Simulation summary

PdPt5Ag2 in P2/m by EAM (force field) -> bulk elastic modulus 205 GPa
Pb2Se3S in Fmm2 by HISS -> volume per atom 26 Å³ per atom
L21 MnPd2In, (001) in-plane biaxial strain of +1.5% by MACE-MPA-0 (machine-learned potential) (remark: without LO-TO splitting) -> highest-frequency Γ mode without LO–TO splitting 162 cm^-1
Sc3AlSi2 in Immm, +2.25% shear deformation between [100] and [010] by PBEsol -> frequency of the lowest Γ-point optical mode (negative values denote imaginary frequencies) 149.1 cm^-1
TaPd3 in Fmmm by LDA -> DOS within ~0.4 eV of E_F 0.403 states/eV per atom
AlAsSiSe in P3m1, -1% uniaxial strain along [11-20] by optB88-vdW (remark: without LO-TO splitting) -> highest-frequency Γ mode without LO–TO splitting 490 cm^-1
HfRuIrAl in F-43m, +2% uniaxial strain along [111] by HSE06 -> computed bandgap 0.5 eV
zinc-blende SiGe in F-43m by LDA -> bulk elastic modulus 84 GPa
ScNb2Mn3 in P4/mmm, at 2 GPa by PBEsol (remark: without LO-TO splitting) -> highest-frequency Γ mode without LO–TO splitting 277 cm^-1
Mg2ZnO3 in Immm, at 4 GPa by PET-OMat-S (machine-learned potential) -> Tr(κ_L)/3 at room temperature 16.34 W m⁻¹ K⁻¹, Tr(κ_L)/3 at room temperature with zero isotopic mass variance 16.74 W m⁻¹ K⁻¹
ScTiAg4Al2 in P4/mmm by SOGGA11 -> formation enthalpy -0.2 eV per atom
W4Al3 in I4/mmm by r2SCAN -> volume per atom 15 Å³ per atom
HgAlSBr in Cm by DD-r2SCANH -> computed bandgap 2.8 eV
cubic perovskite caesium lead fluoride by r2SCAN -> mean clamped-ion dielectric constant 2.838, static refractive index n(0) averaged over directions 1.685, linear birefringence (e-ray index minus o-ray index) 0.000; vs observed: refractive index = 1.599 (powder, at 589 nm, grain immersion)
MgSiPAs in I212121 by MACE-MPA-0+D3(BJ) (machine-learned potential) -> volume per atom 22 Å³ per atom
Na2Hg2TeSe in C2/m by r2SCAN -> volume per atom 31 Å³ per atom